Computed values

Within DFT (PBEsol), orthorhombic dicopper tin trisulfide(010) (Imm2, no. 44) (11.4 Å thin film) is found to have a surface energy of 0.37 J/m². hexagonal Sc3Zr(11-20) (P-6m2, no. 187) (4.9 Å thin film) was studied in DFT (PBEsol), where its surface energy equals 1.42 J/m². monoclinic zirconium disulphide(100) (P21/m, no. 11) (14.4 Å thin film) was studied in r2SCAN+rVV10, where its ionization potential equals 6.29 eV. As measured, ZrS2 (P-3m1) has an ionisation energy of 6.9 eV (single crystal, (001) face, photoemission threshold). monoclinic Sr2IrGaO6 (C2/m, no. 12) was studied in r2SCAN meta-GGA, where its lattice constant a equals 9.593 Å, its lattice constant b equals 5.523 Å, its lattice constant c equals 5.593 Å, its density equals 7.349 g/cm³, its mean distance to the nearest neighbour equals 2.081 Å and its β of the conventional cell equals 125.6 °. A neutral Ta(i) center in monoclinic VTaO4 (P2/c, no. 13) (simulation box of 24 atoms) was studied in DFT (PBEsol), where its density of states within about 0.4 eV of the Fermi level equals 0.275 states/eV per atom, its spin polarisation near the Fermi level equals 28.86 %, its net spin moment of the cell equals 5.021 μB and its largest spin moment on one atom equals 1.816 μB. Within DFT-LDA, trigonal barium tetrathiophosphate (P-3m1, no. 164) is found to have an onset of strong absorption (10 per μm) of 3.191 eV, a reflectance at 589 nm of 20.98 %, a refractive index at 589 nm of 2.690, an extinction coefficient at 589 nm of 0.001, a refractive index at 193 nm of 2.168 and an extinction coefficient at 193 nm of 1.542. A neutral Cl(i) center in beta-technetium(III) chloride (simulation box of 32 atoms) was studied in r2SCAN+SOC, where its density of states within about 0.4 eV of the Fermi level equals 0.581 states/eV per atom. Within r2SCAN meta-GGA, a N(O) center (4-fold site) in rhombohedral Y6UO12 (R-3, no. 148) (1/24 substitution) (remark: doubtful: it includes the strain energy of another functional's geometry) is found to have a substitution energy of 5.71 eV. Within DFT (PBEsol), tetragonal Zr4AuAg (P4/mmm, no. 123) is found to have a density of states within about 0.4 eV of the Fermi level of 0.756 states/eV per atom. A (001) film of Mg2ZnO3 (about 13 Å thick ({100} on the underlying cubic axes)) was studied in HSE12s, where its ionization potential equals 5.93 eV. A neutral Li(Tc) center in cubic LiTcF6 (Fm-3m, no. 225) (32-atom supercell, referenced to the pure elements) was studied in OFR2 (remark: doubtful: it includes the strain energy of another functional's geometry), where its defect formation energy equals 7.99 eV. Within N12, diamond cubic elemental silicon(311) (Fd-3m, no. 227) (hydrogen-terminated film, 9.8 Å thick) is found to have an ionization potential of 4.78 eV. A S(O) center (site 5 of 8) in monoclinic ScAlNb2O8 (Cm, no. 8) (1/32 substitution) was studied in DD-r2SCANH, where its calculated widest gap near the Fermi level equals 4.566 eV and its calculated gap between filled and empty levels equals 4.566 eV. orthorhombic CrRu2(010) (Pnma, no. 62) (6.0 Å thin film) was studied in vdW-DF2 (remark: doubtful), where its net moment equals 0.29 μB per atom. Within DFT (PBEsol), rhombohedral LaScSe2(11-20) (R-3m, no. 166) (15.9 Å thin film) is found to have a density of states within about 0.2 eV of the Fermi level of 0.647 states/eV per atom. Within r2SCAN meta-GGA, a Si(Ge) center (9-fold site) in orthorhombic Pd3Ni4Ge4 (Imm2, no. 44) (1/12 substitution) is found to have a lattice constant a of 3.795 Å, a lattice constant b of 10.84 Å, a lattice constant c of 7.134 Å, a mean distance from the doped site to its 9 nearest neighbours of 2.436 Å and a change in volume per atom of -0.633 %. hexagonal MnAu2Al (P63/mmc, no. 194) was studied in r2SCAN meta-GGA, where its density of states within about 0.4 eV of the Fermi level equals 0.254 states/eV per atom, its spin polarisation near the Fermi level equals -2.27 % and its largest spin moment on one atom equals 4.422 μB. Within HSE06 hybrid DFT, a Ca(Sr) center in trigonal SrAg4Zn (P3m1, no. 156) (1/9 substitution) is found to have a substitution energy of 0.11 eV. Within HSE06 hybrid DFT, a neutral V(Rb) center in tetragonal CsRbTe (P4/nmm, no. 129) (24-atom supercell, referenced to the pure elements) (remark: doubtful: it includes the strain energy of another functional's geometry) is found to have a defect formation energy of 2.93 eV. A neutral Se(W) center (site 1 of 3) in orthorhombic W3ReS4Se4 (Pmm2, no. 25) (24-atom supercell, referenced to the pure elements) was studied in PET-OMat-S (machine-learned potential) (remark: doubtful: it includes the strain energy of another functional's geometry), where its defect formation energy equals 4.95 eV. Within DFT (PBEsol), a neutral V(Sr) center (next to 4 As, 2 P and 8 Pd) in orthorhombic Sr2Pd3AsP2 (Immm, no. 71) (simulation box of 32 atoms) is found to have a density of states within about 0.4 eV of the Fermi level of 0.430 states/eV per atom. Within DFT (PBEsol), monoclinic Ba2HgAsSb(100) (P21/m, no. 11) (15.3 Å thin film) is found to have an ionization potential of 3.06 eV. A Ge(Ga) center in tetragonal ordered In0.6Ga0.4N (I-4m2, no. 119) (1/10 substitution) was studied in r2SCAN meta-GGA, where its lattice constant a equals 3.377 Å, its lattice constant c equals 24.24 Å, its mean distance from the doped site to its 4 nearest neighbours equals 1.910 Å and its change in volume per atom equals 0.259 %. orthorhombic LaScAl2O6(100) (Imm2, no. 44) (10.6 Å thin film) was studied in DFT (PBEsol) (remark: doubtful: the cells may differ in a second way, such as a distortion that only some of them made, so their differences needn't come from the stated change), where its ionization potential equals 5.65 eV.